First-principles data

Within HSE06, ordered Sc0.2In0.6Al0.2N (Imm2, No. 44) is found to have an average volume per atom of 14.1 A^3/atom.
Ga3In3PAs5 (R3, No. 146) (+0.5% uniaxial strain parallel to [0001]) was studied in PBEsol, where its average volume per atom equals 25.0 A^3/atom.
Within PBEsol, Fe3CoPtNi7 (Pmmm) (+1% biaxial strain in the (001) plane) is found to have an average volume per atom of 11.2 A^3/atom.
AlCoRuTa (Pmmm, No. 47) was studied in MACE-MPA-0 (machine-learned potential), where its average volume per atom equals 13.9 A^3/atom.
Within PET-OMat-S (machine-learned potential), IrCr5 (P4/mmm, No. 123) (-1% (100) biaxial strain) is found to have an average volume per atom of 12.0 A^3/atom.
Within AM05, C15 Ni2Ca is found to have an average volume per atom of 14.8 A^3/atom.
Ni3Co3Pd (R3m, No. 160) was studied in PBEsol, where its average volume per atom equals 11.1 A^3/atom.
Within vdW-DF2, Sc2Sr2O5 (P4/mmm, No. 123) (-2% uniaxial strain parallel to [100]) is found to have an average volume per atom of 15.4 A^3/atom.
Within HSE06, MgSn5S6 (C2/m) is found to have an average volume per atom of 23.9 A^3/atom.
Within r²SCAN+D3(BJ), C10H12N2 (P2_1/c, No. 14) is found to have an average volume per atom of 8.4 A^3/atom. When it is measured, the volume is 9.28 Å³/atom (298 K, diffraction).
yuanjiangite (SnAu) (-2% (0001) biaxial strain) was studied in PBEsol+D3(BJ), where its average volume per atom equals 21.3 A^3/atom. In experiments on unstrained SnAu (P63/mmc), the volume is 22.35 Å³/atom (diffraction).
Within r2SCAN, Ag3Rb2FrSb2 (R-3m, No. 166) is found to have an average volume per atom of 35.3 A^3/atom.
Within vdW-DF3-opt2, Al2Ag2NiRhTi2 (F222, No. 22) is found to have an average volume per atom of 15.2 A^3/atom.
Within r²SCAN+D3(BJ), C2HgN2 (I-42d, No. 122) is found to have an average volume per atom of 19.9 A^3/atom. Experiment gives C2HgN2 (I-42d) a volume of 20.90 Å³/atom (diffraction).
Ba2RuZnO6 (Fm-3m) was studied in BEEF-vdW (remark: not the ground state), where its average volume per atom equals 13.7 A^3/atom.
Within LDA, ordered Sn0.5Si0.5As (I-42d, No. 122) is found to have an average volume per atom of 22.6 A^3/atom.
Within HSE06, CuAu-ordered CuInS2 (P-4m2) is found to have an average volume per atom of 21.4 A^3/atom. In the lab, CuInS2 (I-42d) shows a volume of 21.20 Å³/atom (diffraction).
Within PBEsol, AgLaBaSe3 (P2_1/m, No. 11) is found to have an average volume per atom of 29.1 A^3/atom.
Within PET-OMat-S (machine-learned potential), In2Al2NSb3 (Pmm2) is found to have an average volume per atom of 26.8 A^3/atom.
KSbI4 (C2/m, No. 12) was studied in MACE-MPA-0+D3(BJ) (machine-learned potential), where its average volume per atom equals 43.1 A^3/atom.
TiBaP2 (R-3m, No. 166) was studied in PET-MAD-S 1.6 (machine-learned potential), where its average volume per atom equals 22.9 A^3/atom.
Pt2Co2Hf3Si5 (Pmm2, No. 25) was studied in BEEF-vdW, where its average volume per atom equals 16.8 A^3/atom.
Within SevenNet-l3i5 (machine-learned potential), Sn2CuAg2Co (Immm, No. 71) (remark: not the ground state) is found to have an average volume per atom of 18.4 A^3/atom.
ordered TiMnIrGa0.5Al0.5 (P-4m2, No. 115) was studied in LDA, where its average volume per atom equals 12.9 A^3/atom.